rock-salt SnSb / PET-MAD-S 1.6 (machine-learned potential) / volume per atom 29 Å³/atom [experiment: volume = 28.79 Å³/atom (diffraction)]
SrZn₂Sb₂ (strontium zinc antimonide) in P-3m1, under an applied pressure of 1 GPa / DFT (PBEsol) / volume per atom 26 Å³/atom [experiment: SrZn2Sb2 (P-3m1) at ambient pressure: volume = 27.06 Å³/atom (diffraction)]
InGaAl₂O₆ (indium gallium aluminum oxide) in Cm / MACE-MPA-0 (machine-learned potential) / volume per atom 11 Å³/atom
Ti₃W₃Al₂C₄ (titanium tungsten aluminum carbide) in P3m1 / PET-OMat-S (machine-learned potential) / volume per atom 13 Å³/atom